With vdW-DF3-opt2, we obtain for α-silver gallium oxide [#166] a V/N of 12.2 A^3/atom. In the lab, AgGaO2 (Pna21) shows a volume of 13.59 Å³/atom (293 K, diffraction).

Calculations on scheelite-type strontium molybdate with RPBE yield an ε(0) of 11.7. Experimentally, it has a static permittivity of 9.49 (ceramic, microwave frequency).

Calculations on demicheleite-(Cl) (BiSCl) [Pnma] with r2SCANh yield a computed band gap of 2.80 eV. In experiments on it, the band gap is 1.89 eV (SbSI type).

With DFT (PBEsol), we obtain for Ga2EuSe4 [#70] a formation energy per atom of -1.03 eV per atom.

Calculations on cesium carbonate [#14] with r2SCANh yield a computed band gap of 4.83 eV.

With r2SCAN+rVV10, we obtain for trigonal antimony triiodide a binding energy per atom relative to free atoms of 2.16 eV per atom. Experiment gives SbI3 (R-3) a cohesive energy of 1.73 eV per atom (heats of formation).

With BEEF-vdW, we obtain for VAlTe2O8 [#14] a formation energy per atom of -1.83 eV per atom.

With r2SCAN meta-GGA, we obtain for GdAs [Fm-3m] a site-resolved spin magnetic moment of Gd of 7.04 μB.

With optB88-vdW, we obtain for spinel zinc cobaltite a lattice constant a of 8.130 angstrom. When ZnCo2O4 (Fd-3m) is measured, a = 8.11 Å (spinel structure).

With vdW-DF3-opt2, we obtain for potassium niobate [#221] a single-crystal elastic constant C33 of 409 GPa, a single-crystal elastic constant C44 of 94.8 GPa and a single-crystal elastic constant C66 of 94.8 GPa. Experimentally, it has a C44 of 90 GPa (cubic, high-temperature cubic phase).

Calculations on NbTbBa2O6 [#87] with r2SCAN meta-GGA yield an ε(0) of 43.6. Experiment gives Ba(Tb0.5Nb0.5)O3 (alloy, perovskite) a static permittivity of 39 (ceramic, at microwave frequencies).

With PBE0, we obtain for half-Heusler lithium zinc nitride a V/N of 9.6 A^3/atom. Measurements on it find a volume of 9.67 Å³/atom (diffraction).

Calculations on calcium hexaboride [#221] with LAK yield a V/N of 10.2 A^3/atom. In experiments on CaB6 (Pm-3m), the volume is 10.21 Å³/atom (diffraction).

With r2SCAN meta-GGA, we obtain for C14 ScMn2 [P63/mmc] a site-resolved spin magnetic moment of Mn of 3.57 μB.

With r2SCANh, we obtain for calcium magnesium metasilicate diopside a single-crystal elastic constant C33 of 287 GPa, a single-crystal elastic constant C44 of 84.5 GPa and a single-crystal elastic constant C66 of 78.2 GPa.

With HSEsol, we obtain for wurtzite ZnO [P63mc] an incompressibility of 158 GPa. As measured, it has a bulk modulus of 142.6 GPa (zincite, single crystal, 298 K, adiabatic, constant electric field).

Calculations on Hg3Bi2S2Cl8 [#12] with MS2 yield a V/N of 27.2 A^3/atom. In experiments on it, the volume is 26.40 Å³/atom (293 K, diffraction).

Calculations on Sr2Si5N8 [#31] with RPBE yield a V/N of 12.7 A^3/atom.

Calculations on bcc chromium with PET-OMat, Reuss's bound at 300 K, on a structure that the potential relaxed and DFT didn't yield an incompressibility of 188 GPa. In the lab, Cr (Im-3m) shows a bulk modulus of 162 GPa (bcc, 298 K, from elastic constants).

With revPBE+D3, we obtain for BiSbTeSe2 [#160] an electronic dielectric constant of 33.8. Measurements on BiSbTeSe2 (alloy, R-3m) find an electronic permittivity of 35 (in the basal plane, infrared reflectance and interference fringes).

Calculations on YbPO4 [I41/amd] with DFT (PBEsol) (remark: without LO-TO splitting) yield a highest phonon wavenumber at q = 0 (without LO–TO splitting) of 1030 cm^-1. When it is measured, the highest zone-centre phonon is 1065 cm⁻¹ (295 K, micro-Raman).

Calculations on delafossite copper indium oxide [#166] with PBE0 (remark: the highest polar mode's) yield a ν_TO(Γ) of 614 cm^-1.

With revTPSS, we obtain for Ti2GeC MAX phase [P63/mmc] a formation energy per atom of -0.94 eV per atom.

Calculations on wurtzite AlN [P63mc] with revPBE yield a shear modulus (isotropic average) of 119 GPa, an isotropic modulus of elasticity E of 294 GPa, a Poisson's ratio of a randomly oriented polycrystal of 0.238, a single-crystal elastic constant C11 of 364 GPa, a single-crystal elastic constant C12 of 122 GPa and a single-crystal elastic constant C13 of 93.6 GPa. When it is measured, the shear modulus is 137 GPa (ceramic, 298 K), the Young's modulus is 308 GPa (298 K), the Poisson's ratio is 0.25 (hexagonal, ceramic), the C11 is 410 GPa, the C12 is 140 GPa (hexagonal, single crystal, extracted by fitting measured SAW data, surface acoustic wave velocities) and the C13 is 98.9 GPa (single crystal, ultrasonic pulse-echo).

Calculations on ZnCr2O4 [Fd-3m] with revPBE+D3 (remark: of the electrons alone, at long wavelengths) yield an index of refraction (n) of 2.44 and a birefringence Δn of 0.000.

With DFT (PBE), we obtain for olivine-type Mg2GeSe4 a formation energy per atom of -0.84 eV per atom.

Calculations on O'3-sodium nickel oxide [#12] with rVV10 yield an incompressibility of 117 GPa. When it is measured, the bulk modulus is 119.6 GPa (monoclinic Jahn-Teller distorted layered, 290 K, high-pressure neutron powder diffraction).

Calculations on 7M weberite calcium pyrotantalate with PBE0 yield a lattice constant a of 12.722 angstrom, a b-axis length of 7.386 angstrom, a lattice constant c of 42.516 angstrom and a lattice parameter β of 95.71 degrees.

With PBE+U, we obtain for erbium orthoferrite [#62] an ε(0) of 29.0.

Calculations on spessartine garnet Al2Mn3Si3O12 with vdW-DF-cx yield a shear modulus (isotropic average) of 84.5 GPa, an isotropic modulus of elasticity E of 217 GPa, a Poisson's ratio of a randomly oriented polycrystal of 0.284, a single-crystal elastic constant C11 of 286 GPa, a single-crystal elastic constant C12 of 108 GPa and a single-crystal elastic constant C13 of 108 GPa. When it is measured, the shear modulus is 96.3 GPa (Brillouin scattering), the Poisson's ratio is 0.274 (garnet, single crystal, 298 K, Hill average of single-crystal constants, resonance), the C11 is 309.5 GPa (spessartite, garnet, single crystal, 298 K, 95 mol% spessartite) and the C12 is 114 GPa (295 K, Brillouin scattering).

With BLYP, we obtain for hafnium nickel tin half-Heusler a single-crystal elastic constant C33 of 206 GPa, a single-crystal elastic constant C44 of 65.0 GPa and a single-crystal elastic constant C66 of 65.0 GPa.

Calculations on hexagonal lanthana with BEEF-vdW yield an incompressibility of 110 GPa. In the lab, it shows a bulk modulus of 113 GPa (A-type hexagonal).